DFT results

With hybrid DFT (HSE06), we obtain for σ-Ni2P2O7 in P21/c, monoclinic a high-frequency dielectric constant of 3.13, a real part of the refractive index of 1.77, a linear birefringence of 0.012, a reflectivity below the band gap of 0.077 and an electronic polarizability α_e of 11.4 Å³ per formula unit.

With r2SCAN+U and HSE06, we obtain for Mg2VO3 in Immm a high-frequency dielectric constant of 3.69, an ionic permittivity of 5.62, a real part of the refractive index of 1.92, a linear birefringence of 0.100, a reflectivity below the band gap of 0.099 and an electronic polarizability α_e of 6.48 Å³ per formula unit.

With DFT (r2SCAN), we obtain for orthorhombic ZnP2 in Pna21, orthorhombic a high-frequency dielectric constant of 8.94, an ionic permittivity of 0.92, a real part of the refractive index of 2.99, a linear birefringence of 0.138, a reflectivity below the band gap of 0.249 and an electronic polarizability α_e of 10.2 Å³ per formula unit. In the lab, ZnP2 (P41212) shows a refractive index of 3.28 (single crystal, at 632.8 nm, in the basal plane, 293 K).

With hybrid DFT (HSE06), we obtain for rhombohedral Ba3Mn2RuO9 in R3m, rhombohedral a high-frequency dielectric constant of 5.56, a real part of the refractive index of 2.36, a linear birefringence of 0.309, a reflectivity below the band gap of 0.164 and an electronic polarizability α_e of 28.9 Å³ per formula unit.